Simulation summary

When Cu2Ge2Tm (I4/mmm) is calculated with r2SCAN+rVV10, the atomic volume is 16.1 Å³/atom. In experiments on it, the volume is 16.46 Å³/atom (diffraction).

When Sr3CaMn2FeO10 (I4mm) is calculated with DFT-r2SCAN, the atomic volume is 11.6 Å³/atom.

We ran DFT-HSE06 on HfO9Rb2Si3 (P63/m) and found that its atomic volume is 14.8 Å³/atom.

We ran DFT-PBEsol on Co5Ga6 (Immm) and found that its atomic volume is 12.2 Å³/atom.

We ran DFT-r2SCAN on Ge3Ni5 (C2/c) and found that its atomic volume is 12.1 Å³/atom.

When Mg8O16V5 (C2/m) is calculated with DFT-r2SCAN, the atomic volume is 9.9 Å³/atom.

We ran r2SCAN+rVV10 on Bi2CsPt2 (C2/m) and found that its atomic volume is 30.2 Å³/atom.

We ran r2SCAN+rVV10 on NiAs-type ScTe (P63/mmc) and found that its atomic volume is 25.3 Å³/atom.

When As3In4P (P-43m) is calculated with r2SCAN+rVV10, the atomic volume is 27.4 Å³/atom.

When UOsGa3 (Pm-3m) is calculated with DFT-r2SCAN, the atomic volume is 17.5 Å³/atom.

When AgCuHgSnS4 (I-4) is calculated with DFT-HSE06, the atomic volume is 23.2 Å³/atom.

When F6Ga2Zr (P-3m1) is calculated with HSE06+D3, the atomic volume is 19.2 Å³/atom.

When Sr2SiS4 (P21/m) is calculated with DFT-r2SCAN, the atomic volume is 24.6 Å³/atom.

When CoGa2La5 (Pbam) is calculated with r2SCAN+rVV10, the atomic volume is 28.5 Å³/atom.

When Cd4S2SeTe (I-42m) is calculated with DFT-r2SCAN, the atomic volume is 28.5 Å³/atom.

We ran DFT-r2SCAN on A15 GeMo3 and found that its atomic volume is 15.0 Å³/atom.

When Pb2S4Zr (Pbam) is calculated with r2SCAN+rVV10, the atomic volume is 24.7 Å³/atom.

When Sc4SiTe3 (Pm-3m) is calculated with r2SCAN+rVV10, the atomic volume is 23.9 Å³/atom.

When Cu2GaAlO4 (P-3m1) is calculated with DFT-r2SCAN, the atomic volume is 10.4 Å³/atom.

When BaMnTeO6 (P-31c) is calculated with DFT-r2SCAN, the atomic volume is 14.6 Å³/atom.

When BiSSbTe2 (R3m) is calculated with r2SCAN+rVV10, the atomic volume is 30.9 Å³/atom.

When Ta3O8 (Pmma) is calculated with r2SCANh, the atomic volume is 13.3 Å³/atom. Measurements on Ta3O8 (Pmma) find a volume of 13.02 Å³/atom (diffraction).

We ran r2SCAN+rVV10 on beta-sodium gallate and found that its atomic volume is 12.9 Å³/atom. In experiments on it, the volume is 13.12 Å³/atom (diffraction).

When Ni4O12P3 (P21/c) is calculated with r2SCAN+U, the atomic volume is 10.7 Å³/atom.

We ran r2SCAN+rVV10 on Br2CuRb (C2/c) and found that its atomic volume is 29.7 Å³/atom.

When LaSeBr (P21/c) is calculated with r2SCAN+rVV10, the atomic volume is 32.1 Å³/atom.

We ran DFT-r2SCAN on N6ThY8 (R-3) and found that its atomic volume is 18.9 Å³/atom.

We ran DFT-r2SCAN on Al5Fe10Ga (I422) and found that its atomic volume is 12.6 Å³/atom.

We ran DFT-r2SCAN on CaO5Ti2 (Cmcm) and found that its atomic volume is 11.7 Å³/atom.

When Sr2Mn3O8 (C2/m) is calculated with DFT-r2SCAN, the atomic volume is 12.4 Å³/atom.

We ran DFT-HSE06 on Ca3MoO6 (R-3) and found that its atomic volume is 13.8 Å³/atom.

We ran DFT-r2SCAN on MoO12P3Ti (R-3) and found that its atomic volume is 13.6 Å³/atom.